{"formula": "TiPdPtGa", "sg": "F-43m", "case": "on the lattice of TiPdNiGa", "xc": "HSE06", "computed band gap [eV]": 0.0}
{"formula": "ScMnPt2", "sg": "I4/mmm", "case": "on the lattice of TiMnPt2", "xc": "HSE06", "computed band gap [eV]": 0.0}
{"formula": "AlBN2", "sg": "R3m", "xc": "DD-r2SCANH", "computed band gap [eV]": 5.0}
{"formula": "Mg5ZnO6", "sg": "P-6m2", "xc": "DD-r2SCANH", "computed band gap [eV]": 6.0}
{"formula": "AgCuCdSiSe4", "sg": "I-4", "case": "+2.4% uniaxial strain along [110]", "xc": "GGA-PBEsol", "computed band gap [eV]": 0.2}
{"formula": "In4PBiSb2", "sg": "R3m", "xc": "HSE06", "computed band gap [eV]": 0.0}
{"formula": "Zr4CO", "sg": "P2/m", "xc": "HSEsol", "computed band gap [eV]": 0.0}
{"formula": "MgCdGa4O8", "sg": "F-43m", "case": "on the lattice of MgCdIn4O8", "xc": "GGA-PBEsol", "computed band gap [eV]": 1.2}
{"formula": "Cs2AuCl", "sg": "P4/mmm", "xc": "HSE06", "computed band gap [eV]": 2.6}
{"formula": "ordered Sn0.25Si0.25Ge0.5", "sg": "R3m", "case": "+3% biaxial strain in the (0001) plane, other dimensions held", "xc": "AM05", "computed band gap [eV]": 0.0}
{"formula": "Sc2In2S", "sg": "R-3m", "case": "-1% uniaxial strain along [11-20]", "xc": "HSE06", "computed band gap [eV]": 0.0}
{"formula": "NiAu4In", "sg": "P4/mmm", "xc": "PBEsol+DMFT", "computed band gap [eV]": 0.0}
{"formula": "magnesium tungstate", "sg": "C2/c", "xc": "HSE12", "computed band gap [eV]": 5.8, "experiment": "MgWO4 (wolframite, P2/c): band gap 4.06 eV (direct, optical absorption)"}
{"formula": "Cd2Ge2AsP3", "sg": "C2", "case": "+2% uniaxial strain along [100]", "xc": "DD-r2SCANH", "computed band gap [eV]": 1.3}
{"formula": "ordered GaAs0.75P0.25", "sg": "P-43m", "xc": "MGGAC", "computed band gap [eV]": 2.0, "experiment": "GaAs0.75P0.25 (alloy, F-43m): band gap 1.72 eV (film, photoluminescence)"}
{"formula": "Ca2InGaN2", "sg": "P4mm", "case": "at 6 GPa", "xc": "HSE06", "computed band gap [eV]": 0.0}
{"formula": "VS2IBr", "sg": "P-1", "xc": "rev-vdW-DF2", "computed band gap [eV]": 0.8}
{"formula": "PtN2", "sg": "Pa-3", "xc": "sX-LDA", "computed band gap [eV]": 1.8}
{"formula": "Zn4La", "sg": "I4/mmm", "xc": "HSE06", "computed band gap [eV]": 0.0}
{"formula": "SrZn4Si3", "sg": "P4/mmm", "xc": "r²SCAN", "computed band gap [eV]": 0.0}
{"formula": "Ge5SSe3Te", "sg": "R3m", "case": "+1% biaxial strain in the (0001) plane", "xc": "HSE06", "computed band gap [eV]": 0.6}
{"formula": "germanium disulfide", "sg": "I-42d", "case": "+2.4% uniaxial strain along [110]", "xc": "DD-RSH-CAM", "computed band gap [eV]": 4.3, "experiment": "unstrained GeS2 (amorphous): optical gap 3.2 eV (298 K, approximate)"}
{"formula": "Cs2AgCuTe2", "sg": "Amm2", "xc": "HSE12s", "computed band gap [eV]": 1.4}
{"formula": "MgCd3SeTe3", "sg": "P3m1", "xc": "HSE06", "computed band gap [eV]": 1.4}